We ran r2SCAN on Na2BeSiSe4 (I-42m) and found that its heat of formation is -0.94 eV per atom.
We ran r2SCAN+rVV10 on LiIn3Bi (R3m) and found that its volume per atom is 30.5 Å^3/atom.
We ran r2SCAN+rVV10 on In1 Li1 Sn1 Te4 (I-4) and found that its volume per atom is 34.2 Å^3/atom.
When yttrium pentaphosphide (YP5) (P2_1/m) is calculated with derived from G0W0 from r2SCAN, the one-shot GW band gap is 0.77 eV.
We ran r2SCAN on zirconium fluoride (ZrF4) (I-42m) and found that its volume per atom is 11.1 Å^3/atom. When ZrF4 (P42/m) is measured, the volume is 12.04 Å³/atom (293 K, diffraction).
When Ba3 S4 Sn1 (R3m) is calculated with r2SCAN, of the electrons alone, at long wavelengths, the index of refraction is 2.291 and the Δn is 0.022.
We ran r2SCAN, of the electrons alone, at long wavelengths on F3 K3 O4 Ti2 (Fmm2) and found that its Δn is 0.439 and its index of refraction is 1.878.
We ran r2SCAN+rVV10 on Bi1 Br1 I2 (C2/m) and found that its heat of formation is -0.58 eV per atom.
When SmOF (R-3m) is calculated with r2SCAN (remark: 4f moments left out), the net magnetization is 0.00 μB per atom.
We ran r2SCAN on Sr7Ag3 (P63mc) and found that its volume per atom is 40.7 Å^3/atom.
When Hg3PtSe2F6 (P-3m1) is calculated with HSE06, the calculated min. direct gap is 3.06 eV.
We ran HSE06 on RbSbClF3 (I-42m) and found that its calculated min. direct gap is 4.75 eV.
We ran r2SCAN on Ge1 La1 Ru2 Si1 (I4mm) and found that its volumetric mass density is 8.01 g/cm3, its formation energy with respect to competing phases is -4 meV per atom, its cohesive energy is 5.86 eV per atom and its electronic DOS g(E_F) is 0.38 per eV per atom.
We ran PBEsol, Reuss's bound at 300 K on Nb1 Os3 (P6_3/mmc) and found that its Reuss lower bound on the bulk modulus at T = 300 K from GGA-PBEsol is 340 GPa.
When Ba1 H1 Mg1 Si1 (P4/nmm) is calculated with PBEsol with the coupling to phonons, the linear specific heat coefficient is 8.25 mJ/(mol K²).
We ran r2SCAN+rVV10 on Ni1 Pt1 Se2 Si2 (Pm) and found that its net magnetization is 0.00 μB per atom.
When Br1 Cl1 S2 Sb2 (Pmc2_1) is calculated with HSE06+D3, the net magnetization is 0.00 μB per atom.
When F6 Lu1 Na3 (Pm) is calculated with r2SCAN+rVV10, the volumetric mass density is 4.44 g/cm3 and the cohesive energy is 4.84 eV per atom.
We ran r2SCAN+rVV10 on Cu2 Ge1 Mg1 Te4 (Pmn2_1) and found that its volume per atom is 28.0 Å^3/atom.
We ran r2SCAN on Pa1 Pt4 Th2 (I-42d) and found that its volumetric mass density is 15.21 g/cm3, its formation energy with respect to competing phases is 63 meV per atom, its cohesive energy is 7.03 eV per atom and its electronic DOS g(E_F) is 1.01 per eV per atom.
When Al1 Dy1 La2 (P4/mmm) is calculated with r2SCAN, the heat of formation is -0.20 eV per atom.
We ran r2SCAN, of the electrons alone on Br4 Cl1 La1 O4 (P-1) and found that its Δn is 0.836 and its index of refraction is 2.076.
We ran r2SCAN on Ag1 Mg1 Pd1 (P4mm) and found that its electrical resistivity of a square nanowire 8 nm wide at 300 K (r2SCAN) is 16.5 μΩ·cm.
When Na2TiO3 (C2/c) is calculated with HSE06, the high-frequency dielectric constant ε_∞ is 2.93, the minimum optical phonon frequency at q = 0 is -93 cm-1 and the maximum zone-center phonon frequency with LO-TO splitting is 893 cm-1.
We ran r2SCAN on H4 Mg1 Ta3 (P2/m) and found that its heat of formation is -0.12 eV per atom.
We ran PBEsol on Au1 Ge1 Sc1 (P6_3mc) and found that its volumetric mass density is 9.57 g/cm3 and its electronic DOS g(E_F) is 0.21 per eV per atom.
We ran HSE06 on B2 Ba1 O8 Si2 (P321) and found that its calculated band gap is 7.20 eV.
When Ga1 Tc2 Ti1 (Fm-3m) is calculated with LDA, the calculated band gap is 0.00 eV.
When B2 Dy1 Ir3 (P6/mmm) is calculated with isotropic Eliashberg theory in PBEsol, the superconducting critical temperature T_c from the isotropic Eliashberg equations is 4.9 K.
When Ag4 P10 Pb1 (R3m) is calculated with r2SCAN, the wave-like tunneling fraction of the lattice thermal conductivity at 300 K calculated with r2SCAN is 5 %, the mean relative phonon linewidth at 300 K (r2SCAN) is 1.8 %, the lattice thermal conductivity along the most conductive direction at 300 K (BTE, r2SCAN) is 2.21 W/mK, the phonon mean free path at 50% cumulative lattice thermal conductivity at 300 K (BTE, r2SCAN) is 49.5 nm, the isotopically pure average lattice thermal conductivity at 300 K (r2SCAN, BTE) is 1.92 W/mK and the fractional four-phonon contribution to the inverse lifetime of heat-carrying phonons at 300 K from Boltzmann transport theory at the r2SCAN level is 17 %.
We ran r2SCAN on Bi2 Li3 Tl1 (P-3m1) and found that its net magnetization is 0.00 μB per atom.
When H1 Hg1 O4 S1 (P2_1/c) is calculated with HSE06+D3, the calculated band gap is 4.75 eV.